Simulation summary

formula & space group & system & method & computed band-gap energy [eV] & expt. \\
\hline
wurtzite indium(III) arsenide & No. 186 & - & HSE06 & 0.2 & InAs (wurtzite, P63mc): band gap = 0.44 eV (nanostructure, 300 K, polarized photocurrent spectroscopy) \\
PbHfO2S & P4/mmm & at 3 GPa & HSE06@PBE & 2.1 & - \\
trigonal TaMo$_{3}$S$_{5}$Se$_{3}$ & No. 156 & +3% biaxial strain in the (0001) plane & HSE06 & 0.0 & - \\
rhombohedral Al$_{4}$HfZrC$_{5}$ & No. 160 & -3% biaxial strain in the (11-20) plane & LDA & 0.0 & - \\
orthorhombic Ag$_{6}$GaBi & No. 25 & -0.75% biaxial strain in the (001) plane & PBEsol & 0.0 & - \\
LaYSc2O6 & Cm & +2.25% uniaxial strain along [100], other dimensions held & r2SCAN & 3.7 & - \\
Ge2SbS2I3 & Cmcm & at 0.5 GPa & LDA & 0.6 & - \\
trigonal Ga$_{4}$AlBN$_{6}$ & No. 156 & - & HSE06@PBE & 3.8 & - \\
Zn2GeTe3 & P3m1 & - & LDA (VWN) & 0.7 & - \\
Al4PAsSb2 & P3m1 & - & PBEsol & 0.3 & - \\
monoclinic GaAlN$_{2}$ & No. 10 & - & HSE06@PBE & 3.0 & - \\
tetragonal K$_{2}$PdCl$_{4}$ (potassium tetrachloropalladate) & No. 123 & +1.5% biaxial strain in the (001) plane & HSE06@PBE & 3.0 & unstrained K2PdCl4 (P4/mmm): optical gap = 1.83 eV (single crystal, 8 K, optical absorption) \\